First-principles data

Crystal & Symmetry & Case & Method & Remark & Average volume per atom [Å3/atom] & measured \\
\hline
Al$_5$PSb$_4$ & I$\bar{4}$ & - & HSE & - & 27 & - \\
Cr$_2$MoVN$_4$ & P$\bar{6}$m2 & -2.25% equibiaxial strain in (0001) & vdW-DF2 & - & 9 & - \\
Zn$_3$Cd$_3$SSe$_5$ & P3m1 & - & r²SCAN & - & 25 & - \\
La$_3$ZnO & Pm$\bar{3}$m & - & MACE-MPA-0 (machine-learned potential) & - & 25 & - \\
C4H7I2NTe2 & Cc & +2.4% uniaxial strain along [001] & SevenNet-l3i5 (machine-learned potential) & - & 20 & - \\
TiMo$_2$Ge$_2$ & P4/mbm & - & r²SCAN & - & 15 & - \\
stannite Cu2HgGeS4 & I-42m & -2% uniaxial strain along [100] & PET-MAD-S 1.6 (machine-learned potential) & - & 20 & unstrained Cu2HgGeS4 (I-42m): volume = 19.84 Å³/atom (diffraction) \\
Ni$_2$Ge & P4/nmm & -2% equibiaxial strain in (001) & r²SCAN & - & 12 & - \\
Te & P4$_1$ & - & r2SCAN+D3(BJ) & - & 35 & Te (P3121): volume = 33.94 Å³/atom (diffraction) \\
lonsdaleite Ge & - & +1.5% equibiaxial strain in (11$\bar{2}$0) & Tersoff (force field) & - & 23 & unstrained Ge (Fd-3m): volume = 22.63 Å³/atom (298 K, diffraction) \\
Ba$_2$Zn$_2$Pb & C2/c & - & PET-OMAD-S (machine-learned potential) & - & 30 & - \\
Hf2FeIr3 & Cmmm & - & GGA-PBEsol & - & 15 & - \\
BaLaTi2O6 & P4/mmm & at 5 GPa & r²SCAN & - & 12 & - \\
V3Cu & Cmmm & - & r²SCAN & - & 13 & - \\
Nb$_3$Zr$_2$W$_3$ & Immm & - & r²SCAN & - & 18 & - \\
La$_6$In$_2$SnGe & F222 & - & HSE & - & 31 & - \\
VZnGa & P6$_3$/mmc & under an applied pressure of 1.5 GPa & SevenNet-0 (machine-learned potential) & doubtful: it relaxed to a cell whose proportions differ from the given one's by over 8% & 14 & - \\
ReCo$_3$ & P6$_3$/mmc & - & SevenNet-0 (machine-learned potential) & - & 11 & - \\
CaRuFeGe$_2$ & I$\bar{4}$m2 & - & LDA & - & 16 & - \\
LuNiZn$_4$ & F$\bar{4}$3m & - & GGA-PBEsol & - & 15 & - \\
Ge$_7$Se$_6$Te & C2/m & under an applied pressure of 1.5 GPa & PET-OMat-S (machine-learned potential) & - & 23 & - \\
Cr3Fe & Cmcm & - & r²SCAN & doubtful & 12 & - \\
InGa$_5$AsP$_5$ & P3m1 & - & GGA-PBEsol & - & 21 & - \\
Al6AsP5 & Cm & -2% uniaxial strain along [001] & GGA-PBEsol & - & 21 & - \\